First-principles data

BiSbTe3 [R3m, No. 160]
functional: PBE+D3
frequency of the lowest Γ-point optical mode (negative values denote imaginary frequencies): 45.98 cm^-1

SrBaZr2O6 [Pmm2]
functional: DFT (PBE)
D_calc: 5.612 g/cm^3
average distance from each atom to its closest neighbor: 2.242 Å
cell parameter a: 4.204 Å
lattice constant b: 8.405 Å
lattice parameter c: 4.215 Å
avg. NN distance at the Ba site (4 neighbors): 2.954 Å

IrRu2Nb [Fm-3m, No. 225]
functional: RPBE
ΔEf: 0.12 eV atom⁻¹

AlTi3B [Pm-3m, No. 221], -3.6% axial strain along [110] at fixed cross-section
functional: MS2
D(E) averaged from about 0.2 eV below to about 0.2 eV above EF: 0.551 states/eV per atom

HgZn5S6 [P3m1]
functional: PBE+D3
ΔEf: -0.79 eV atom⁻¹

RuRhCo [Imm2]
functional: DFT (r2SCAN)
magnetization M: 0.59 Bohr magnetons per atom

rutile GeO2 [P42/mnm], started as rutile
functional: DFT (PBE)
remark: without LO-TO splitting
maximum zone-center phonon frequency (no LO-TO splitting): 786 cm^-1
experimental value: highest zone-centre phonon 870 cm⁻¹ (rutile, B2g Raman)

ordered Sc0.75In0.25N [R-3m, No. 166], ε_[0001] = +2.4%, uniaxial
functional: DFT (PBEsol)
avg. transverse strain εT: -0.433 %

MoW4NbC6 [P-6m2, No. 187], ε_biax = -1% in the (0001) plane
functional: PET-MAD-S 1.6 (machine-learned potential)
strain-induced change in total energy: 4.430 meV/atom
mean biaxial stress (tension positive): -6.672 GPa

ordered InSe0.625S0.375 [P3m1, No. 156]
functional: PBE+D3(BJ)
average distance from each atom to its closest neighbor: 2.613 Å
cell parameter a: 3.980 Å
lattice parameter c: 32.81 Å
avg. NN distance at the In site (4 neighbors): 2.659 Å

tetragonal PbTiO3 [P4mm], +3% uniaxial strain along [100], other dimensions held
functional: PET-OMAD-S (machine-learned potential)
remark: without LO-TO splitting
maximum zone-center phonon frequency (no LO-TO splitting): 653 cm^-1
experimental value: unstrained PbTiO3 (tetragonal perovskite, P4mm): highest zone-centre phonon 626.8 cm⁻¹ (ceramic, 300 K, unpolarised Raman)

zinc-blende Si0.5Ge0.5
functional: optB86b-vdW
average volume per atom: 21.9 Å³ per atom

silicon nitride [Fd-3m, No. 227], lattice fixed to that of Ge3N4
functional: DFT (PBE)
electron effective mass: 0.40 mₑ
experimental value: Si3N4 (amorphous): electron mass 0.5 m_e (film, approximate value)

RuCuPCl [Pmm2, No. 25]
functional: DFT (LDA)
remark: doubtful: it includes the strain energy of another functional's geometry
ΔEf: 0.07 eV atom⁻¹

wurtzite beryllium telluride [P63mc, No. 186]
functional: rSCAN
remark: doubtful: it includes the strain energy of another functional's geometry
ΔEf: -0.48 eV atom⁻¹

Cs4BiTaF12 [P-3m1], -1% uniaxial strain along [1-100]
functional: DFT (PBE)
cell parameter a: 6.673 Å
lattice parameter c: 10.93 Å
D_calc: 4.498 g/cm^3
average distance from each atom to its closest neighbor: 2.301 Å
minimum distance from Cs to its nearest neighbors: 2.860 Å
maximum distance from Cs to its first-shell neighbors: 3.370 Å